At the DFT-PBEsol level, Zn$_{5}$MgO$_{6}$ (#164) (remark: doubtful) shows a static permittivity of 23.0.
At the DFT-PBEsol level, Sr$_{2}$Ba$_{4}$Te$_{5}$S (#8) shows an energy of formation of -1.82 eV per atom.
According to DFT (LDA), cubic silicon nitride has a calculated band gap of 3.34 eV. In experiments on Si3N4 (Fd-3m), the band gap is 5.05 eV (γ, spinel, direct).
At the DFT-PBEsol level, sodium cadmium phosphate (NaCdPO$_{4}$) (#82) ((100) biaxial strain, ε = +3%) shows a static permittivity of 6.1.
According to DFT-PBEsol, ScYSrTe$_{4}$ (#10) ((001) biaxial strain, ε = +2.4%) has a calculated smallest direct gap of 0.580 eV.
According to r2SCAN+D3(BJ)-ATM, InLiNa$_{2}$Br$_{2}$Cl$_{4}$ (#1) ([100] axis strained uniaxially by +1.6%) has a mean electronic relative permittivity of 2.719 and a long-wavelength refractive index (mean over directions) of 1.649.
At the DFT-PBEsol level, Gd2S3-type scandia shows a mean electronic relative permittivity of 5.686 and a long-wavelength refractive index (mean over directions) of 2.385. Measurements on Sc2O3 (Ia-3) find an electronic permittivity of 3.96 (square of refractive index). Measurements on Sc2O3 (phase not stated) find a refractive index of 1.994 (at 589 nm, only one index listed).
According to DFT-HSE06, SnGa$_{6}$ZnN$_{8}$ (#111) has a calculated band gap of 2.14 eV.
According to DFT (LDA), ZrWS3Te (P3m1) has a volume of 20.6 Å³ per atom.
According to DFT-PBEsol, Nb$_{2}$GaLuO$_{8}$ (#8) (remark: doubtful) has a hole mass (harmonic mean over directions) of 2.687 m_e.
According to DFT-r2SCAN, Ti$_{2}$YN$_{3}$ (#139) (remark: without LO-TO splitting) has a top optical phonon of 607 cm⁻¹.
At the DFT-HSE06 level, NbNi2Cu (I4/mmm) shows a calculated band gap of 0.00 eV.
According to DFT (LDA), TaV3WRu (Imm2) (remark: doubtful: it includes the strain energy of another functional's geometry) has an energy of mixing from Ta4WRu and V4WRu in the P4/mmm structure of 34.89 meV/atom.
At the HSEsol level, Cs$_{4}$Sr$_{4}$AsPBi$_{2}$ (#107) shows a calculated band gap of 1.53 eV.
According to HSE06+D3(BJ), CdNbBr$_{4}$ (#12) (remark: without LO-TO splitting) has a top optical phonon of 264 cm⁻¹.
At the DFT-HSE06 level, Ba2AlAu (P3m1) (on the lattice of Ba2MgAu) shows a density of states within about 0.2 eV of the Fermi level of 0.981 states/eV per atom and a mean Fermi velocity of 3.104 10⁵ m/s.
According to DFT-r2SCAN, InLu$_{2}$ (#194) has a density of states within about 0.2 eV of the Fermi level of 1.022 states/eV per atom, a Drude plasma energy (mean over directions) of 3.521 eV, a Drude plasma energy (in the basal plane) of 2.997 eV, a Drude plasma energy (along c) of 4.386 eV, a resistivity times mean free path, ρλ (mean over directions) of 15.37 10⁻¹⁶ Ω m² and a resistivity times mean free path, ρλ (in the basal plane) of 20.61 10⁻¹⁶ Ω m².
According to DFT-r2SCAN, PtNiPd$_{4}$Ru$_{2}$Ge$_{4}$ (#121) has a density of states within about 0.4 eV of the Fermi level of 0.689 states/eV per atom and a highest zone-centre vibration of the computed cell of 299.8 cm⁻¹.
According to SevenNet-0+D3(BJ) (machine-learned potential), indium monosulfide (InS) (#166) (under +3% shear between [11-20] and [0001]) (remark: without LO-TO splitting) has a top optical phonon of 307 cm⁻¹. As measured, unstrained InS (Pnnm) has a highest zone-centre phonon of 317.6 cm⁻¹ (single crystal, 300 K, Raman scattering).
According to DFT (LDA), TiAg$_{2}$BaF$_{8}$ (#10) ((100) biaxial strain, ε = +0.75%) has a calculated smallest direct gap of 1.976 eV.
At the DFT-r2SCAN level, TiTa4 (R-3m) shows a volume of 17.8 Å³ per atom.
According to r2SCAN+SOC, InAgTe$_{2}$O$_{8}$ (#12) ((001) biaxial strain, ε = +1.5%) has a volume of 16.2 Å³ per atom.
According to CAM-B3LYP, B3 beryllium telluride has a calculated smallest direct gap of 7.304 eV. In the lab, BeTe (F-43m) shows a smallest direct gap of 4.1 eV (zinc blende, 300 K, optical reflection).
At the DFT (LDA) level, B$_{4}$P$_{3}$N (#44) ((010) biaxial strain, ε = +2%) shows an energy relative to the unstrained cell of 20.26 meV/atom and a mean in-plane stress, positive in tension of 11.20 GPa.
According to PBEsol+D3(BJ), HgBaRbAs (#216) has a volume of 30.4 Å³ per atom.
According to MACE-MPA-0 (machine-learned potential), InPdSb (#69) has a bulk modulus of 79 GPa.
According to PET-OMat-S (machine-learned potential), SnPb$_{2}$SSe$_{2}$ (#164) has an energy of formation of -0.52 eV per atom.
According to TASK, PbSrCs$_{2}$Cl$_{6}$ (#225) (fixed Cs$_{2}$SrCdCl$_{6}$ cell) has a calculated band gap of 5.90 eV.
At the HSE06+D3(BJ) level, PtSSe (#12) (remark: without LO-TO splitting) shows a top optical phonon of 358 cm⁻¹.
According to MVS, NbHfSc$_{2}$Ge$_{2}$ (#115) (fixed Sc$_{2}$TiNbGe$_{2}$ cell) has a density of states within about 0.2 eV of the Fermi level of 0.681 states/eV per atom.
According to r2SCAN+D3(BJ), FrNa2AsSe4 (I-42m) has a lowest optical phonon at the zone centre (negative if imaginary) of 26.09 cm⁻¹, a mean electronic relative permittivity of 4.199 and a long-wavelength refractive index (mean over directions) of 2.049.
According to PET-MAD-S 1.6 (machine-learned potential), MgHg$_{4}$S$_{5}$ (#160) has a volume of 25.4 Å³ per atom.